cubic zinc sulfide, (001) biaxial strain, ε = +3% | PET-OMat-S (machine-learned potential) | lowest q = 0 optical phonon frequency ν_opt (minus sign if imaginary): 245.1 cm⁻¹
NaSbBr₂Cl₂ (No. 6), (100) biaxial strain, ε = +1% | PBE0@PBE | computed band gap: 3.20 eV
AlGa₂As₃ (No. 8), Cm chemical order, 44% hetero-pairs | DFT (PBEsol) | calculated density: 4.705 g cm⁻³ | average nearest-neighbor distance: 2.461 Å | lattice constant a: 20.89 Å | unit cell dimension b: 4.024 Å | lattice constant c: 6.964 Å | lattice angle β of the conventional cell: 109.4 °
AlGaCu₂O₄ (No. 164), (0001) biaxial strain, ε = +3% | PBE0 | computed band gap: 3.25 eV [expt.: unstrained CuAl0.5Ga0.5O2 (alloy, R-3m): band gap = 2.84 eV (optical absorption)]